DFT results

When Nb3Fe3Ni3InGa2 [Imm2] is calculated with MACE-MPA-0 (machine-learned potential), the G_VRH is 54.01 GPa, the Hill Young's modulus EH is 147.4 GPa, the maximum phonon frequency at Γ (simulation cell) is 215.5 cm-1, the ΔE_mix vs. F-43m NbFeNiGa and F-43m NbFeNiIn is 2.024 meV atom⁻¹, the VRH Poisson's ratio is 0.364 and the longitudinal wave speed cL in a polycrystal is 5.365 km s⁻¹.
When wolframite InTaO4 [P2/c] (+1% biaxial strain in the (001) plane, other dimensions held) is calculated with HSE12s (remark: without LO-TO splitting), the top zone-centre optical mode is 833 cm-1. Measurements on unstrained InTaO4 (P2/c) find a highest zone-centre phonon of 829 cm⁻¹ (powder, Raman scattering).
We ran TM on V2Ir3Mg [P4/mmm] and found that its N(E) within ~0.2 eV of EF is 0.930 states/eV per atom.
When TiNb5N6 [R32] is calculated with r²SCAN, the N(E) within ~0.4 eV of EF is 0.325 states/eV per atom.
When SrO2 [Immm] is calculated with r²SCAN, the E_form is -2.08 eV per atom. Measurements on SrO2 (I4/mmm) find a formation enthalpy of -631.4 kJ/mol (298 K).
We ran GGA-PBEsol on KAuO2 [C2/m] and found that its orientationally averaged effective hole mass (harmonic average) is 1.567 m_e, its G_VRH is 18.15 GPa, its Hill Young's modulus EH is 48.78 GPa, its median of the energy distribution of optical transitions is 5.859 eV and its VRH Poisson's ratio is 0.344.
We ran PET-OMat-S (machine-learned potential) on Au2MnGeS4 [I-4] and found that its E_form is -0.21 eV per atom.
We ran HSE06 on GeSi5 [Imm2] (uniaxially strained by -0.75% along [010]) and found that its computed direct band gap is 1.654 eV.
When ilmenite NiTiO3 [R-3] (+4.5% uniaxial strain along [1-100]) is calculated with GGA-PBEsol (remark: not the ground state), the mean atomic volume is 9.9 Å^3/atom. Experimentally, unstrained NiTiO3 (R-3) has a volume of 10.11 Å³/atom (diffraction).
We ran PBEsol+D3 on Cl3F [Cmc21] and found that its mean atomic volume is 21.2 Å^3/atom.
When ZrTaGe2Si2 [C2/m] is calculated with GGA-PBEsol, the longitudinal wave speed cL in a polycrystal is 5.619 km s⁻¹, the isotropic aggregate VS is 3.322 km s⁻¹ and the ΘD (elastic) is 433.3 K.
When Ag2PS4 [I-42m] is calculated with GGA-PBEsol, the E_form is -0.15 eV per atom.
When MnNi2Zn4 [R-3m] is calculated with GGA-PBEsol, the N(E) within ~0.2 eV of EF is 0.506 states/eV per atom, the electron spin polarization in an energy window around EF is -23.43 %, the G_VRH is 41.83 GPa, the Hill Young's modulus EH is 110.9 GPa, the elastic modulus C11 is 237.4 GPa and the elastic modulus C12 is 116.3 GPa.
We ran MACE-MPA-0 (machine-learned potential) on Ba2Zn2GeSn [P-6m2] (remark: without LO-TO splitting) and found that its top zone-centre optical mode is 180 cm-1.
When A15 Nb3Rh (+1.5% (001) biaxial strain) is calculated with HSE06, the N(E) within ~0.2 eV of EF is 0.401 states/eV per atom, the elastic strain energy is 11.03 meV atom⁻¹ and the mean in-plane stress σ∥ (positive = tensile) is 6.782 GPa.
When RbZnAs [P-6m2] is calculated with r²SCAN, the electron band mass is 0.08 m_e.
We ran GGA-PBEsol on Nb [Im-3m] and found that its resistivity ρ at 300 K is 16.4 uOhm cm. When it is measured, the resistivity is 12.5 μΩ cm (273.15 K, high purity).
We ran HSE06+D3 on Ir2SOCl2 [Pm] and found that its maximum phonon frequency at Γ (simulation cell) is 569.6 cm-1.
When MgScCuZn [F-43m] is calculated with GGA-PBEsol, the bulk modulus B is 81 GPa.
We ran r²SCAN on Ag4AuSn [C2] (-3.6% strain along the [001] axis, no transverse cell relaxation) and found that its average nearest-neighbor distance ⟨dNN⟩ is 2.835 Å, its shortest Ag–neighbor distance in the first coordination shell is 2.834 Å and its longest Ag bond length in the first coordination shell is 3.006 Å.
When LaAg2Si2 [I4/mmm] is calculated with HSE06, the N(E) within ~0.2 eV of EF is 0.202 states/eV per atom.
When SnSe2 [I-42d] (-4.5% uniaxial strain along [110], other dimensions held) is calculated with HSE06 (remark: without LO-TO splitting), the top zone-centre optical mode is 251 cm-1.
We ran vdW-DF3-opt2 on In2NP [P3m1] and found that its mean atomic volume is 20.6 Å^3/atom.
When NbSi2C3 [I-4m2] is calculated with HSE06 (remark: doubtful: it includes the strain energy of another functional's geometry), the E_form is 0.09 eV per atom.
When AgZn2 [P-3m1] (on the lattice of PtZn2) is calculated with HSE06 (remark: without LO-TO splitting), the top zone-centre optical mode is 213 cm-1.
When Hf2ZrS2Te2Se2 [C2/m] is calculated with HSE06+D3(BJ), the computed band gap Eg is 0.00 eV.
We ran GGA-PBEsol on MgZn3Te4 [P-42m] (on the lattice of MnZn3Te4) and found that its maximum phonon frequency at Γ (simulation cell) is 288.2 cm-1.
When CdHg2ZnS3Se [Pm] is calculated with r²SCAN, the orientationally averaged effective hole mass (harmonic average) is 0.210 m_e, the maximum phonon frequency at Γ (simulation cell) is 304.6 cm-1 and the ΔE_mix vs. Pm Cd3ZnS3Se and Pm Hg3ZnS3Se is 0.076 meV atom⁻¹.
We ran HSE06 on GaAlNP [Pmc21] (at 6 GPa) and found that its computed band gap Eg is 1.16 eV.
We ran LDA on SiC3 [P31m] and found that its mixing enthalpy (reference states: Si and C, both in space group P63/mmc) is 269.7 meV atom⁻¹.
When ScIn2AlN4 [R-3m] is calculated with HSE06, the computed direct band gap is 2.919 eV.
When AgLa2C3O9F [P-6m2] is calculated with LDA, the mean atomic volume is 11.7 Å^3/atom.